Compound	Symmetry	Method	Result	observed
low albite (NaAlSi3O8)	-	r²SCAN	high-frequency relative permittivity 2.35; lowest optic-mode frequency ω_opt,min 63 1/cm; highest optical phonon frequency for q → 0 including the nonanalytic term 1227 1/cm; inverse effective dielectric constant (1/ε_∞ − 1/ε_0) 0.249	-
scheelite-type sodium perrhenate	-	r²SCAN	high-frequency relative permittivity 3.02	-
Br1 I1 Si1	Pnma, no. 62	r²SCAN	high-frequency relative permittivity 4.08	-
K2 Lu2 O6 Sn1	Cmcm, no. 63	r²SCAN	high-frequency relative permittivity 3.22; lowest zone-centre optical mode frequency 30 1/cm; highest optical phonon frequency for q → 0 including the nonanalytic term 569 1/cm	-
As2 Sr2 Zn1	Pmmn, no. 59	r²SCAN	high-frequency relative permittivity 9.12	-
LiBH4 (lithium tetrahydroborate)	P6_3mc, no. 186	r²SCAN	high-frequency relative permittivity 2.62; lowest zone-centre optical mode frequency -306 1/cm; highest optical phonon frequency for q → 0 including the nonanalytic term 2571 1/cm	-
CaB3O5F	P21	r²SCAN	high-frequency relative permittivity 2.49; lowest zone-centre optical mode frequency 52 1/cm; highest optical phonon frequency for q → 0 including the nonanalytic term 1572 1/cm	-
Lu2 N6 Re1 Ta1	Pc, no. 7	r²SCAN	high-frequency relative permittivity 13.64	-
Rb1 S2 Sb1	C2/c, no. 15	r²SCAN	high-frequency relative permittivity 4.84	-
O8 Sr1 Tl4 V2	I4_1/a, no. 88	r²SCAN	high-frequency relative permittivity 4.64	-
RbGeI3 (rubidium germanium iodide)	Cc, no. 9	r²SCAN	high-frequency relative permittivity 5.08	-
trigonal lithium hexafluorozirconate	-	r²SCAN	high-frequency relative permittivity 2.28	-
Cs1 Hf2 Li1 S5	C2/m, no. 12	r²SCAN	high-frequency relative permittivity 5.47	-
Li1 N1 Sr1	Pnma, no. 62	r²SCAN	high-frequency relative permittivity 5.73; lowest zone-centre optical mode frequency 68 1/cm; highest optical phonon frequency for q → 0 including the nonanalytic term 590 1/cm; mean polar phonon frequency 261 1/cm	-
ZnMoTeO6	P21212	r²SCAN	high-frequency relative permittivity 4.57	-
Ag1 Hf1 Te3 Tl1	P2_1/m, no. 11	GGA-PBEsol	high-frequency relative permittivity 16.80; lowest zone-centre optical mode frequency 27 1/cm; highest optical phonon frequency for q → 0 including the nonanalytic term 180 1/cm; mean Born effective charge Z* of thallium 2.63 e; largest principal refractive index 4.63	-
La1 O4 Sc1 Sr1	Cmcm, no. 63	r²SCAN	high-frequency relative permittivity 4.51; lowest zone-centre optical mode frequency -187 1/cm; highest optical phonon frequency for q → 0 including the nonanalytic term 734 1/cm	-
antifluorite magnesium germanide	Fm-3m, no. 225	HSE	high-frequency relative permittivity 13.54; lowest zone-centre optical mode frequency 217 1/cm; highest optical phonon frequency for q → 0 including the nonanalytic term 269 1/cm	electronic permittivity 13.9
As10 P4 Sr3	P2_1/c, no. 14	r²SCAN	high-frequency relative permittivity 9.08	-
rhombohedral molybdenum disulphide	-	r²SCAN	high-frequency relative permittivity 11.85	MoS2 (P63/mmc): electronic permittivity 6.2 (single crystal, along c, oscillator fit to polarized infrared reflectance)
Ag1 F4 Na1	I4/mcm, no. 140	HSE	high-frequency relative permittivity 2.40; lowest zone-centre optical mode frequency 53 1/cm; highest optical phonon frequency for q → 0 including the nonanalytic term 642 1/cm	-
AlPO4 (aluminium phosphate)	I-43d, no. 220	r²SCAN	high-frequency relative permittivity 2.14	AlPO4 (P3221): electronic permittivity 2.35 (along c, optical value quoted from Weber's handbook)
Rb2KTlCl4	R3m	r²SCAN	high-frequency relative permittivity 3.08	-
Cs1 K1 Se3	Cmc2_1, no. 36	r²SCAN	high-frequency relative permittivity 4.95	-
B5 C1 K1	P4/nmm, no. 129	r²SCAN	high-frequency relative permittivity 5.74; lowest zone-centre optical mode frequency 185 1/cm; highest optical phonon frequency for q → 0 including the nonanalytic term 1259 1/cm	-
Pb(HCO2)(OH)	P-1, no. 2	r²SCAN	high-frequency relative permittivity 3.22; lowest zone-centre optical mode frequency 41 1/cm; highest optical phonon frequency for q → 0 including the nonanalytic term 3737 1/cm	-
hexagonal gallium(II) telluride	P6_3/mmc, no. 194	r²SCAN	high-frequency relative permittivity 8.43	GaTe (C2/m): electronic permittivity 6.2
Ag1 Na1 S4 Sc2	R-3m, no. 166	r²SCAN	high-frequency relative permittivity 6.50; lowest optic-mode frequency ω_opt,min 35 1/cm; highest optical phonon frequency for q → 0 including the nonanalytic term 374 1/cm; vibrational frequency of silver moving in phase with its own copies 54 1/cm	-
Bi1 O6 Sb3	P-1, no. 2	r²SCAN	high-frequency relative permittivity 5.18	-
As6 Ca5 Ga2	Pbam, no. 55	r²SCAN	high-frequency relative permittivity 10.43; lowest zone-centre optical mode frequency 55 1/cm; highest optical phonon frequency for q → 0 including the nonanalytic term 272 1/cm	-
B2O3	P32	r²SCAN	high-frequency relative permittivity 2.92; lowest optic-mode frequency ω_opt,min 90 1/cm; highest optical phonon frequency for q → 0 including the nonanalytic term 1430 1/cm; spectral width with ε′ < 0 between 770 and 1250 cm⁻¹ 180 1/cm	-
Mo1 O12 Ti3 Y2	P2_1/c, no. 14	r²SCAN	high-frequency relative permittivity 5.71; lowest optic-mode frequency ω_opt,min 60 1/cm; highest optical phonon frequency for q → 0 including the nonanalytic term 892 1/cm	-